MACE-MPA-0 (machine-learned potential) run on ScZrFeGe2 (No. 12) finished: K0 = 120 GPa
SevenNet-l3i5 (machine-learned potential) run on HgCdSSe (Cm) finished: K0 = 48 GPa
r2SCAN meta-GGA run on Ba5P2OSe (No. 123) finished: K0 = 41 GPa
MACE-MPA-0 (machine-learned potential) run on MoCo2Ti (I4/mmm) finished: K0 = 192 GPa
MACE-MPA-0 (machine-learned potential) run on hcp Sc (P63/mmc) finished: K0 = 39 GPa [expt.: bulk modulus = 56.7 GPa (α, hcp, 300 K)]
BEEF-vdW run on HfTiO4 (hafnium titanate) (No. 65) finished: K0 = 208 GPa [expt.: HfTiO4 (columbite-type (alpha-PbO2), disordered cations, Pbcn): bulk modulus = 147 GPa (ceramic, 300 K, high-pressure x-ray diffraction)]
DFT (PBEsol) run on Ca2MgRu2 (No. 71) finished: K0 = 76 GPa
r2SCAN meta-GGA run on Mn4Se3S (No. 215) (remark: not the ground state) finished: K0 = 58 GPa
PET-OMat-S (machine-learned potential) run on HfInS2 (R-3m) finished: K0 = 39 GPa
HISS run on Mg2PdAl (No. 194) finished: K0 = 80 GPa
PET-MAD-S 1.6 (machine-learned potential) run on Sr2LiAuP2 (No. 25) finished: K0 = 53 GPa
PET-OMat-S (machine-learned potential) run on MnFeAu4Zn2 (No. 123) finished: K0 = 119 GPa
PET-MAD-S 1.6 (machine-learned potential) run on CdScAlSe2Te2 (No. 5) finished: K0 = 28 GPa
SevenNet-0+D3(BJ) (machine-learned potential) run on Cs2CdSe2 (Ibam) finished: K0 = 16 GPa
PET-MAD-S 1.6 (machine-learned potential) run on GaAl2B2P5 (R3m) finished: K0 = 104 GPa
DFT (PBEsol) run on LaPtSn (F-43m) finished: K0 = 88 GPa